Calculated properties

La(CN2)F (Cmcm); hybrid DFT (HSE06); calculated energy band gap 3.95 eV
HgIF (I212121); HSE06+D3; calculated energy band gap 2.75 eV
CsGaH4 (P42/nmc); DFT (r2SCAN); calculated energy band gap 5.06 eV
Rb2SeBr2Cl4 (I4/mmm); r²SCAN+rVV10; calculated energy band gap 2.10 eV
Na5PrW4O16 (I41/a); DFT (r2SCAN) (remark: 4f levels left out); calculated energy band gap 5.23 eV
BaHfS3 (P63/mmc); DFT (r2SCAN); calculated energy band gap 0.48 eV
NaTaO2F2 (Pnc2); hybrid DFT (HSE06); calculated energy band gap 5.03 eV
BeNF7 (R3m); hybrid DFT (HSE06); calculated energy band gap 5.62 eV
ScAl3O3N2 (P63mc); GW (G0W0 from r²SCAN); calculated energy band gap 6.32 eV
Y4Nb3O12(AsO4) (P-4); r²SCAN+rVV10; calculated energy band gap 4.34 eV
KCu3S2 (C2/m); HSE06 with spin-orbit coupling; calculated energy band gap 1.53 eV [expt.: band gap = 1.46 eV (powder, UV-vis absorption)]
LiBF4 (I-4); G0W0 with spin-orbit coupling; calculated energy band gap 14.42 eV
B2 YbRu; DFT (r2SCAN); calculated energy band gap 0.00 eV
K2(NO3)I (R32); DFT (r2SCAN); calculated energy band gap 3.58 eV
RbBH4 (P42/nmc); hybrid DFT (HSE06); calculated energy band gap 7.27 eV
MgZn(SeCN)4 (R3); hybrid DFT (HSE06); calculated energy band gap 2.87 eV